First-principles data

We ran rev-vdW-DF2 on AlB3N4 (space group Imm2, no. 44) and found that its mean atomic volume is 10.3 A^3/atom.
We ran rVV10 on ScGe2SbTe5 (space group P3m1) and found that its lowest ω_opt(Γ) (< 0 if imaginary) is 11.29 1/cm.
When PtNiO2 (space group R-3m, no. 166) is calculated with SevenNet-l3i5 (machine-learned potential) (remark: not the ground state), the mean atomic volume is 11.3 A^3/atom.
When In2Te5 (space group I4/m) is calculated with PW91, the mean atomic volume is 35.9 A^3/atom. Measurements on In2Te5 (C2/c) find a volume of 35.19 Å³/atom (diffraction).